Calculated properties

## La2PdPtGe2N2 (space group P-4m2)
r2SCAN results
density of states within about 0.4 eV of the Fermi level: 0.360 states/eV per atom
energy of mixing from LaPdGeN and LaPtGeN in the P4/nmm structure: -5.949 meV/atom

## Sc3PdAg3O8 (space group C2/m), neutral Ag vacancy (site 2 of 2), 30-atom cell
PBE0 results
calculated gap between filled and empty levels: 0.000 eV
net spin moment of the cell: 1 μB
largest spin moment on one atom: 0.165 μB

## Ta2WVS8 (space group Imm2), Vac_{S}[0] (site 2 of 4), 24-atom cell
PBEsol+DMFT results
largest lasting moment of a d shell in the paramagnet: 0.371 μB
largest instantaneous moment of a d shell: 1.853 μB

## FeCo2Pt (space group P4/mmm), Co_{Fe}[0], 32-atom cell
PBEsol results
density of states within about 0.4 eV of the Fermi level: 1.067 states/eV per atom
spin polarisation near the Fermi level: -41.84 %
net spin moment of the cell: 50.15 μB
largest spin moment on one atom: 2.780 μB

## NbV2Cr21 (space group C2/m)
PBEsol results
bulk modulus: 267 GPa

## TiV2Ru (space group F-43m)
LDA results
density of states within about 0.2 eV of the Fermi level: 1.153 states/eV per atom
mean Fermi velocity: 3.782 10⁵ m/s

## Sn4SbP2(10-11) (space group R-3m), 10.5 Å film
PBEsol results
work function: 4.6 eV

## Sr3Fe3Si2NbO14 (space group P321)
PBEsol results
remark: not the ground state
largest spin moment on one atom: 3.708 μB
observed: ordered moment = 3.87 μB (for Fe, 1.8 K, neutron powder diffraction)

## Sc4Rh2Ga(0001) (space group R-3m), 21.8 Å film
vdW-DF3-opt1 results
calculated band gap: 0.0 eV

## Sc3Ga(111) (space group Pm-3m), 10.0 Å film
HSE06 results
density of states within about 0.2 eV of the Fermi level: 0.809 states/eV per atom

## GaAl3N4 (space group P-4m2)
DD-PBE0 results
calculated widest gap near the Fermi level: 4.961 eV
calculated gap between filled and empty levels: 4.961 eV
observed: Al0.75Ga0.25N (alloy, wurtzite, P63mc): band gap = 5.25 eV (film, 300 K, deep-UV photoluminescence)

## SrAgCu2Sb2 (space group P-3m1)
HSE06 results
density of states within about 0.2 eV of the Fermi level: 0.385 states/eV per atom

## BiIn3Sb2Te9 (space group Cm), 2D sheet, 1 layer
HSE06+D3(BJ) results
calculated band gap: 0.7 eV

## Pd3Sn2S2 (space group I213), neutral Sn-on-S antisite, 28-atom cell
MVS results
density of states within about 0.4 eV of the Fermi level: 0.332 states/eV per atom

## rocksalt CeN, P_{N}, 25% P
MS0 results
density of states within about 0.4 eV of the Fermi level: 0.955 states/eV per atom
spin polarisation near the Fermi level: 71.83 %
largest spin moment on one atom: 0.717 μB

## LuPo (space group Fm-3m)
r2SCAN-L results
remark: doubtful: it includes the strain energy of another functional's geometry
energy of formation: -0.7 eV/atom